At the r2SCAN level, a Cr substitutional on In in hexagonal Ni3In (1 in 6) shows a unit-cell parameter a of 5.237 angstrom, a c lattice constant of 4.182 angstrom, a mean distance between the dopant and its 12 nearest neighbours of 2.565 angstrom and a ΔV_atom/V_atom of -1.938 %.
At the r2SCAN level, W substituting for Al (site 3 of 3) in MoAl5 [P6322] (1 in 30) shows a unit-cell parameter a of 4.875 angstrom, a c lattice constant of 8.849 angstrom, a mean distance between the dopant and its 12 nearest neighbours of 2.776 angstrom and a ΔV_atom/V_atom of 0.066 %.
According to rev-vdW-DF2, tolbachite (CuCl2) has a unit-cell parameter a of 6.839 angstrom, a length of lattice vector b of 3.316 angstrom, a c lattice constant of 6.531 angstrom, a crystallographic density Dx of 3.473 g/cm3, a mean NN distance of 2.286 angstrom and a conventional unit cell angle β of 119.8 °. As measured, CuCl2 (C2/m) has a = 6.904, b = 3.3, c = 6.824 Å (298 K, powder X-ray diffraction, on the paper's own axes) and a density of 3.386 g/cm³.
At the r2SCAN level, Zr5Ru [P4/mmm] shows a unit-cell parameter a of 3.266 angstrom, a c lattice constant of 11.95 angstrom, a crystallographic density Dx of 7.261 g/cm3, a mean NN distance of 2.993 angstrom and a minimum interatomic distance of 2.819 angstrom.
According to r2SCAN, a Sb substitutional on Cr (site 2 of 2) in Cr4AuGeC2 [P-6m2] (1 in 16) (remark: doubtful: the cells may be in different spin or electronic states, so their differences needn't come from the stated change) has a unit-cell parameter a of 3.025 angstrom, a c lattice constant of 12.94 angstrom, a mean distance between the dopant and its 3 nearest neighbours of 2.468 angstrom and a ΔV_atom/V_atom of 13.15 %.
According to r2SCAN, a Pb substitutional on In (site 3 of 7) in In7N3P3As [Cm] (1 in 14) has a unit-cell parameter a of 13.04 angstrom, a length of lattice vector b of 3.931 angstrom, a c lattice constant of 11.77 angstrom, an average distance from the impurity site to its closest neighbour of 2.271 angstrom and a ΔV_atom/V_atom of 1.490 %.
According to r2SCAN, Cu2AlTeSe2 [Cmc2_1] has a unit-cell parameter a of 11.92 angstrom, a length of lattice vector b of 6.903 angstrom, a c lattice constant of 6.697 angstrom, a crystallographic density Dx of 5.301 g/cm3, a mean NN distance of 2.417 angstrom and a minimum interatomic distance of 2.380 angstrom.
At the HSE06 level, S substituting for Se in KAgCdSe2 [P-1] (1 in 12) shows a unit-cell parameter a of 5.934 angstrom, a length of lattice vector b of 7.122 angstrom, a c lattice constant of 7.366 angstrom, a mean distance between the dopant and its 3 nearest neighbours of 2.523 angstrom and a ΔV_atom/V_atom of -0.646 %.
According to r2SCAN, LaCoIr [Imma] has a unit-cell parameter a of 5.210 angstrom, a length of lattice vector b of 5.470 angstrom and a c lattice constant of 7.339 angstrom.
At the r2SCAN level, a Ta substitutional on Zr (site 2 of 2) in ScHfZr2 [Pnma] (1 in 16) shows a unit-cell parameter a of 5.605 angstrom, a length of lattice vector b of 5.077 angstrom, a c lattice constant of 12.98 angstrom, a mean distance between the dopant and its 12 nearest neighbours of 3.157 angstrom and a ΔV_atom/V_atom of -0.937 %.
According to r2SCAN, an Au substitutional on Ni (site 2 of 3) in Y2Ni4Ge3Si [P-4m2] (1 in 16) has a unit-cell parameter a of 4.025 angstrom, a c lattice constant of 9.668 angstrom, a mean distance between the dopant and its 4 nearest neighbours of 2.544 angstrom and a ΔV_atom/V_atom of 1.354 %.
At the r2SCAN level, a Sb substitutional on Ge in BaAuAl2Ge [I4mm] (1 in 5) shows a unit-cell parameter a of 4.501 angstrom, a c lattice constant of 11.30 angstrom, a mean distance between the dopant and its 5 nearest neighbours of 2.915 angstrom and a ΔV_atom/V_atom of 1.935 %.
According to rVV10, a P substitutional on Se (2-fold site) in PtTeSe4 [C2/m] (1 in 24) has a unit-cell parameter a of 12.30 angstrom, a length of lattice vector b of 3.898 angstrom, a c lattice constant of 7.114 angstrom, a mean distance between the dopant and its 2 nearest neighbours of 2.425 angstrom and a ΔV_atom/V_atom of -0.581 %.
At the HSE06 level, Cs2Al2As2O9 [P-1] shows a unit-cell parameter a of 5.067 angstrom, a length of lattice vector b of 7.293 angstrom and a c lattice constant of 8.351 angstrom.
At the PBEsol level, a Cu substitutional on Fe in Hf2Fe2Zn [P4/mbm] (1 in 12) shows a unit-cell parameter a of 6.371 angstrom, a c lattice constant of 3.748 angstrom, an average distance from the impurity site to its closest neighbour of 2.349 angstrom and a ΔV_atom/V_atom of 0.405 %.
According to r2SCAN, La2Y3ScTe6 [P-1] has a unit-cell parameter a of 4.384 angstrom, a length of lattice vector b of 8.873 angstrom and a c lattice constant of 9.864 angstrom.
At the r2SCAN level, Zn2SnSiP4 [I-4] shows a unit-cell parameter a of 5.511 angstrom and a c lattice constant of 10.90 angstrom.
At the r2SCAN level, Ge substituting for P (site 1 of 2) in Al2PAs [R3] (1 in 8) shows a unit-cell parameter a of 9.692 angstrom, a c lattice constant of 11.91 angstrom, a mean distance between the dopant and its 4 nearest neighbours of 2.507 angstrom and a ΔV_atom/V_atom of 0.583 %.
According to HSE06, KNaZnSe2 [C2/c] has a unit-cell parameter a of 8.810 angstrom, a length of lattice vector b of 11.83 angstrom, a c lattice constant of 6.776 angstrom, a crystallographic density Dx of 3.344 g/cm3, a mean NN distance of 2.710 angstrom and a conventional unit cell angle β of 126.6 °.
At the r2SCAN level, an Ag substitutional on Rh in HfZrMoRh [P4mm] (1 in 8) shows a unit-cell parameter a of 3.305 angstrom, a c lattice constant of 6.588 angstrom, a mean distance between the dopant and its 8 nearest neighbours of 2.910 angstrom and a ΔV_atom/V_atom of 0.828 %.
According to r2SCAN, a Pd substitutional on Ru in YRuSi [P4/nmm] (1 in 8) has a unit-cell parameter a of 4.173 angstrom, a c lattice constant of 6.587 angstrom, a mean distance between the dopant and its 4 nearest neighbours of 2.508 angstrom and a ΔV_atom/V_atom of -0.333 %.
At the HSE06 level, a S substitutional on O (site 2 of 2) in LuGe2TaO8 [I-4] (1 in 16) shows a unit-cell parameter a of 4.927 angstrom, a c lattice constant of 10.76 angstrom, an average distance from the impurity site to its closest neighbour of 2.198 angstrom and a ΔV_atom/V_atom of 4.964 %.
According to r2SCAN, Bi substituting for Sb in Y8Sb3PTe4 [R-3m] (1 in 6) has a unit-cell parameter a of 8.665 angstrom, a c lattice constant of 21.37 angstrom, a mean distance between the dopant and its 6 nearest neighbours of 3.070 angstrom and a ΔV_atom/V_atom of 0.381 %.
At the r2SCAN+rVV10 level, P substituting for S (next to 3 Pt) in Sn2PtS2Se4 [P3m1] (1 in 8) shows a unit-cell parameter a of 3.743 angstrom, a c lattice constant of 17.30 angstrom, a mean distance between the dopant and its 3 nearest neighbours of 2.397 angstrom and a ΔV_atom/V_atom of -0.912 %.
According to r2SCAN, a Co substitutional on Si (site 7 of 7) in Sn8Si7C [P1] (1 in 14) has a unit-cell parameter a of 4.025 angstrom, a length of lattice vector b of 9.266 angstrom, a c lattice constant of 10.93 angstrom, a mean distance between the dopant and its 4 nearest neighbours of 2.464 angstrom and a ΔV_atom/V_atom of -4.046 %.
At the r2SCAN level, tetra-auricupride (AuCu) (remark: doubtful: the k-mesh, or the interpolation on it, may be too coarse) shows a unit-cell parameter a of 2.871 angstrom and a c lattice constant of 3.531 angstrom. Experimentally, AuCu (P4/mmm) has a = 2.8, c = 3.67 Å (diffraction).
At the PBEsol level, Cu substituting for Pd (site 2 of 4) in Fe2Pd9Bi [P4/mmm] (1 in 18) shows a unit-cell parameter a of 3.904 angstrom, a c lattice constant of 11.69 angstrom, a mean distance between the dopant and its 12 nearest neighbours of 2.689 angstrom and a ΔV_atom/V_atom of -0.764 %.
At the PBEsol level, AuIn2 [I4/mcm] (remark: doubtful: the k-mesh, or the interpolation on it, may be too coarse) shows a unit-cell parameter a of 6.734 angstrom and a c lattice constant of 5.719 angstrom.
According to r2SCAN, a Pb substitutional on As (5-fold site) in LaAs5 [P2_1/m] (1 in 30) has a unit-cell parameter a of 4.946 angstrom, a length of lattice vector b of 10.45 angstrom, a c lattice constant of 6.030 angstrom, a mean distance between the dopant and its 2 nearest neighbours of 2.751 angstrom and a ΔV_atom/V_atom of 1.200 %.
At the r2SCAN level, a Mo substitutional on Sc in rock-salt ScSe (1 in 16) shows a unit-cell parameter a of 5.464 angstrom and a ΔV_atom/V_atom of 0.168 %.
At the r2SCAN level, Ti4NbC3N2 [R-3m] shows a unit-cell parameter a of 3.055 angstrom and a c lattice constant of 37.51 angstrom.
At the r2SCAN level, a Cu substitutional on Pd in SrMgPdAg [R3m] (1 in 8) shows a unit-cell parameter a of 4.618 angstrom, a c lattice constant of 15.99 angstrom, a mean distance between the dopant and its 10 nearest neighbours of 3.013 angstrom and a ΔV_atom/V_atom of 0.038 %.